GFN1-xTB (tight binding) predicts that WMoSe2S2 [P-6m2] (2 + 2 superlattice) (remark: doubtful: it relaxed to a cell whose proportions differ from the given one's by over 8%) has a bulk elastic modulus of 56 GPa.
PBE+D3(BJ) gives ZrTiSe2S2 [P3m1] (4 + 4 superlattice) a bulk elastic modulus of 39 GPa.
MACE-MPA-0+D3(BJ) (machine-learned potential) gives Sr6SnGeO2 [Pmma] (2 + 2 superlattice) a bulk elastic modulus of 51 GPa.
PET-OMAD-S (machine-learned potential) gives B4AsPSb2 [R3m] (1 + 1 superlattice) a bulk elastic modulus of 121 GPa.
PET-OMat-S (machine-learned potential) gives CrNiAs [Pmm2] a bulk elastic modulus of 96 GPa.
Experiment gives SrH2 (P63/mmc) a bulk modulus of 42.4 GPa (extrapolated to zero pressure from above about 7 GPa, at room temperature, by x-ray diffraction under compression, on a powder). PBE+D3(BJ) predicts that SrH2 [Fm-3m] has a bulk elastic modulus of 37 GPa.
MACE-MPA-0+D3(BJ) (machine-learned potential) gives ordered Al0.5Ga0.5P [P-4m2] (2 + 2 superlattice) a bulk elastic modulus of 93 GPa.
SevenNet-0 (machine-learned potential) predicts that Ta3Nb3As2P4 [Imm2] (1 + 1 superlattice) has a bulk elastic modulus of 171 GPa.
SevenNet-0 (machine-learned potential) gives InGaAl2O6 [Cm] (1 + 1 superlattice) a bulk elastic modulus of 151 GPa.
SevenNet-0 (machine-learned potential) gives ordered InP0.5Sb0.5 [R3m] a bulk elastic modulus of 38 GPa.
r²SCAN+rVV10 predicts that alpha-BeBr2 has a bulk elastic modulus of 12 GPa.
SevenNet-0 (machine-learned potential) gives TaNbAsP [Pm] (2 + 2 superlattice) a bulk elastic modulus of 171 GPa.
DFT (LDA) predicts that ordered AlSb0.5As0.5 [P-4m2] (3 + 3 superlattice) has a bulk elastic modulus of 64 GPa.
rigid-ion Morse (force field) predicts that BaSrZrSnO6 [P4/mmm] (2 + 2 superlattice) has a bulk elastic modulus of 168 GPa.
DFT (LDA) gives 1T-SnSSe a bulk elastic modulus of 49 GPa.
GFN1-xTB (tight binding) gives WSeS [P-6m2] (2 + 2 superlattice) a bulk elastic modulus of 59 GPa.
DFT-PBE gives zinc-blende Si0.5Ge0.5 a bulk elastic modulus of 74 GPa.
EAM (force field) gives Ti2CoCu [P4/nmm] a bulk elastic modulus of 117 GPa.
MACE-MPA-0 (machine-learned potential) predicts that InGaNAs [Pm] (1 + 1 superlattice) has a bulk elastic modulus of 71 GPa.
MACE-MPA-0 (machine-learned potential) predicts that Cu2OSe [C2] (remark: doubtful) has a bulk elastic modulus of 77 GPa.
PET-MAD-S 1.6 (machine-learned potential) predicts that In2Al2AsPSb2 [Pmm2] (1 + 1 superlattice) has a bulk elastic modulus of 56 GPa.
DFT-PBEsol predicts that CaPbCl4 [R-3m] (1 + 1 superlattice) has a bulk elastic modulus of 43 GPa.
GFN1-xTB (tight binding) predicts that Ga2AsP [P-4m2] (2 + 2 superlattice) has a bulk elastic modulus of 63 GPa.
MACE-MPA-0 (machine-learned potential) gives NbTiN2 [P-3m1] a bulk elastic modulus of 332 GPa.